Computed values

## tetragonal SrTiO3 (I4/mcm), -1% uniaxial strain along [001]
PBEsol results
remark: without LO-TO splitting
highest phonon wavenumber at q = 0 (without LO–TO splitting): 831 cm-1
experiment: unstrained SrTiO3 (cubic perovskite, Pm-3m): highest zone-centre phonon = 546 cm⁻¹ (earlier experimental reports)

## rhombohedral BiSbS3 (R3m, no. 160), at the lattice parameters of BiSbSe3
PET-OMat-S+D3(BJ) (machine-learned potential) results
remark: without LO-TO splitting
highest phonon wavenumber at q = 0 (without LO–TO splitting): 246 cm-1

## rhombohedral Ba3CaMg2B3O9F3 (R3, no. 146)
SevenNet-0 (machine-learned potential) results
remark: without LO-TO splitting
highest phonon wavenumber at q = 0 (without LO–TO splitting): 1220 cm-1

## tetragonal SiHfCN (P4/mmm, no. 123)
PBE results
remark: without LO-TO splitting
highest phonon wavenumber at q = 0 (without LO–TO splitting): 588 cm-1

## cubic SrPbTi2O6 (Fm-3m, no. 225)
SevenNet-0 (machine-learned potential) results
remark: without LO-TO splitting
highest phonon wavenumber at q = 0 (without LO–TO splitting): 784 cm-1

## rhombohedral BiSbSTe2 (R3m, no. 160)
optB88-vdW results
remark: without LO-TO splitting
highest phonon wavenumber at q = 0 (without LO–TO splitting): 188 cm-1

## K2SiBrI5 (I4mm)
PBEsol results
remark: without LO-TO splitting
highest phonon wavenumber at q = 0 (without LO–TO splitting): 323 cm-1

## tetragonal KNaInHg (P4/nmm, no. 129)
PET-OMat-S (machine-learned potential) results
remark: without LO-TO splitting
highest phonon wavenumber at q = 0 (without LO–TO splitting): 142 cm-1

## NbTe2 (R3m), on the lattice of MoTe2
r²SCAN+rVV10 results
remark: without LO-TO splitting
highest phonon wavenumber at q = 0 (without LO–TO splitting): 272 cm-1
experiment: unstrained NbTe2 (monoclinic distorted 1T, C2/m): highest zone-centre phonon = 254.1 cm⁻¹ (Raman spectroscopy)

## rock salt barium monotelluride
RPBE results
remark: without LO-TO splitting
highest phonon wavenumber at q = 0 (without LO–TO splitting): 80 cm-1

## tetragonal CuCoAl2 (P4/mmm, no. 123)
PET-OMat-S (machine-learned potential) results
remark: without LO-TO splitting
highest phonon wavenumber at q = 0 (without LO–TO splitting): 348 cm-1

## Rb2LuAgI6 (Fm-3m)
PBEsol results
remark: without LO-TO splitting
highest phonon wavenumber at q = 0 (without LO–TO splitting): 142 cm-1

## Sr2HfRuO6 (I4/m)
MACE-MPA-0 (machine-learned potential) results
remark: without LO-TO splitting
highest phonon wavenumber at q = 0 (without LO–TO splitting): 730 cm-1

## WMo (Cmmm), +0.8% uniaxial strain along [001]
EAM (force field) results
remark: without LO-TO splitting
highest phonon wavenumber at q = 0 (without LO–TO splitting): 262 cm-1

## trigonal ordered Cd0.5Hg0.5S (P3m1, no. 156), (10-10) in-plane biaxial strain of +0.8%
PBEsol results
remark: without LO-TO splitting
highest phonon wavenumber at q = 0 (without LO–TO splitting): 288 cm-1

## CuTe (cupric telluride), 2D form, both in-plane lattice constants changed by +4.5%
PET-OMat-S (machine-learned potential) results
remark: without LO-TO splitting
highest phonon wavenumber at q = 0 (without LO–TO splitting): 174 cm-1

## defect chalcopyrite mercury gallium sulfide (I-4, no. 82), ε_biax = +1.5% in the (001) plane, all other strains zero
PBEsol results
remark: without LO-TO splitting
highest phonon wavenumber at q = 0 (without LO–TO splitting): 348 cm-1

## rock salt yttrium(III) phosphide
PBEsol results
remark: without LO-TO splitting
highest phonon wavenumber at q = 0 (without LO–TO splitting): 257 cm-1

## Mg2CdZnSe4 (Pm), -1% uniaxial strain along [100]
PBE results
remark: without LO-TO splitting
highest phonon wavenumber at q = 0 (without LO–TO splitting): 281 cm-1

## orthorhombic HgSTe4 (Pmmn, no. 59)
MACE-MPA-0 (machine-learned potential) results
remark: without LO-TO splitting
highest phonon wavenumber at q = 0 (without LO–TO splitting): 205 cm-1

## low quartz (silicon(IV) oxide)
PBEsol results
remark: without LO-TO splitting
highest phonon wavenumber at q = 0 (without LO–TO splitting): 1140 cm-1
experiment: highest zone-centre phonon = 1157 cm⁻¹ (1.5 K, infrared reflectivity fit)

## ReSeTe, 2D form
PBE results
remark: without LO-TO splitting
highest phonon wavenumber at q = 0 (without LO–TO splitting): 255 cm-1

## MnPdPt2Ni4 (Pmm2)
PET-OMat-S (machine-learned potential) results
remark: without LO-TO splitting
highest phonon wavenumber at q = 0 (without LO–TO splitting): 243 cm-1

## rhombohedral ordered Ge0.25Si0.75 (R3m, no. 160), ε_biax = +3% in the (0001) plane, all other strains zero
PBE results
remark: without LO-TO splitting
highest phonon wavenumber at q = 0 (without LO–TO splitting): 456 cm-1
experiment: Ge0.25Si0.75 (diamond-type random alloy, Fd-3m): highest zone-centre phonon = 502 cm⁻¹ (film, 300 K, Raman scattering)